| crystal | symmetry | system | theory | cell volume per atom [A^3/atom] | experiment |
|---|---|---|---|---|---|
| barium peroxide | #62 | - | LAK | 17.2 | BaO2 (I4/mmm): volume 16.33 Å³/atom (diffraction) |
| In2GaAs3 | #186 | - | PBEsol+D3(BJ) | 25.6 | - |
| galena (PbS) | Fm-3m | - | r²SCAN | 26.4 | volume 25.91 Å³/atom (150 K, diffraction) |
| α-silicon nitride | #159 | +0.8% uniaxial deformation along [0001] | PET-OMAD-S+D3(BJ) (machine-learned potential) | 10.4 | unstrained Si3N4 (P31c): volume 10.49 Å³/atom (diffraction) |
| PbSi3C2Ge2 | #6 | - | PBE | 17.0 | - |
| In4NSb3 | #115 | - | LDA | 28.1 | - |
| Cd4HgTe5 | R3m | - | PW91 | 36.4 | - |
| MgZnW2O8 | #3 | at 12 gigapascals | PBE | 10.6 | - |
| Ge2BiSbTe5 | #8 | +1.6% (001) biaxial strain | PET-MAD-S 1.6 (machine-learned potential) | 33.6 | - |
| rock-salt scandium monoselenide | - | - | PBEsol | 19.6 | volume 20.09 Å³/atom (diffraction) |
| magnesium indium selenide | #166 | - | MACE-MPA-0+D3(BJ) (machine-learned potential) | 27.3 | - |
| ZnHfP2 | #160 | at 1 gigapascals | PET-MAD-S 1.6 (machine-learned potential) | 22.2 | - |
| AuBr | P42/ncm | - | vdW-DF-cx | 27.5 | volume 28.02 Å³/atom (diffraction) |
| Ag2PdSn | P3m1 | - | PET-OMat-S (machine-learned potential) | 19.2 | - |
| Li2TaPO6 | #83 | at 8 gigapascals | MACE-MPA-0+D3(BJ) (machine-learned potential) | 9.2 | - |
| strontium dicarbide-II | - | - | MACE-MPA-0 (machine-learned potential) | 19.3 | volume 19.25 Å³/atom (diffraction) |